Simulation summary

## ordered K0.25Cs0.75I (Cmmm, #65), on the lattice of KTl3I4
CAM-B3LYP results
computed E_g^dir: 7.623 eV

## boron monosulfide (BS) (Fmm2, #42), on the lattice of BSe
CAM-B3LYP results
computed E_g^dir: 6.828 eV

## C4H6N4O3S2 (P-1, #2)
HSE06+D3(BJ) results
computed E_g^dir: 4.484 eV

## Ca3Ga2O6 (I4/mmm, #139), +1% uniaxial strain along [100]
PBEsol+D3 results
computed E_g^dir: 2.369 eV

## Li2TlAsS4 (I-42m, #121), +1.5% biaxial strain in the (100) plane, other dimensions held
SCAN results
computed E_g^dir: 1.988 eV

## C15H10O2 (P-1), at 1 GPa
HSE06+D3(BJ) results
computed E_g^dir: 2.417 eV

## ordered Rb0.4Na0.6Br (C2/m, #12), +0.5% uniaxial strain along [001]
PBEsol results
computed E_g^dir: 3.893 eV

## arsenic(V) chloride (AsCl5) (C2/m, #12)
r2SCANh results
computed E_g^dir: 2.232 eV

## wolframite indium orthotantalate (P2/c, #13), +1% biaxial strain in the (001) plane, other dimensions held
r2SCAN results
computed E_g^dir: 4.303 eV

## CaLiAs (P-6m2, #187)
SCAN+rVV10 results
computed E_g^dir: 1.524 eV

## YSc2Al2N5 (R3m, #160), -2% biaxial strain in the (0001) plane
LAK results
computed E_g^dir: 1.505 eV

## AlBN2 (P3m1, #156)
PBEsol results
computed E_g^dir: 5.006 eV

## Ag4In4S6TeSe (P1, #1), on the lattice of Ag4Tl4S6TeSe
MS0 results
computed E_g^dir: 0.563 eV

## Na2AgBiS4 (I-4, #82)
HSE06 results
computed E_g^dir: 1.583 eV

## CsYCl2Br2 (R3m, #160), on the lattice of RbYCl2Br2
r2SCAN results
computed E_g^dir: 4.675 eV

## C10H4Cl2N4Se4 (P21/c)
vdW-DF2 results
computed E_g^dir: 1.419 eV

## Sb2STe2 (P2/m, #10)
r2SCANh results
computed E_g^dir: 0.627 eV

## In2Al5As4P3 (R3m)
PBEsol results
computed E_g^dir: 0.956 eV

## InGa5P6 (Pmm2, #25), +0.75% shear strain between [100] and [010]
PBEsol results
computed E_g^dir: 1.368 eV

## C10H8N2S2 (P21/c), at 3 GPa
GW (G0W0 from r2SCAN) results
computed E_g^dir: 4.527 eV

## SrAgAsS4 (I-4, #82)
HSE06 results
computed E_g^dir: 3.054 eV

## HgHfO3 (R-3, #148), at 6 GPa
PBEsol results
computed E_g^dir: 1.815 eV

## In4SiC4 (P63mc, #186)
HSEsol results
computed E_g^dir: 0.474 eV

## chalcopyrite silver gallium ditelluride, +0.5% biaxial strain in the (001) plane
GLLB-SC results
computed E_g^dir: 0.798 eV
experiment: unstrained AgGaTe2 (I-42d): band gap 1.32 eV

## Rb3AlF6 (I4/mmm, #139)
HSE06 results
computed E_g^dir: 7.568 eV

## Cu2BiAlSe4 (I-42m, #121)
PBEsol results
computed E_g^dir: 0.622 eV

## PbHg2ZnTe4 (R3m)
PBEsol results
computed E_g^dir: 0.265 eV

## LiH3N3C3Se3Cl (R3m, #160), at 2 GPa
PBEsol+D3(BJ) results
computed E_g^dir: 1.198 eV

## KZnP (P-6m2, #187), on the lattice of RbZnP
r2SCAN+D3(BJ)+SOC results
computed E_g^dir: 0.981 eV

## Ca5B3O9F (Cm), +2.25% shear strain between [100] and [010]
vdW-DF results
computed E_g^dir: 4.555 eV

## silicon(IV) sulfide (SiS2) (P21/c, #14), on the lattice of GeS2
r2SCANh+SOC results
computed E_g^dir: 3.878 eV

## C18H12ClN3O3 (P-1)
rVV10 results
remark: doubtful: the cell isn't fully relaxed
computed E_g^dir: 2.066 eV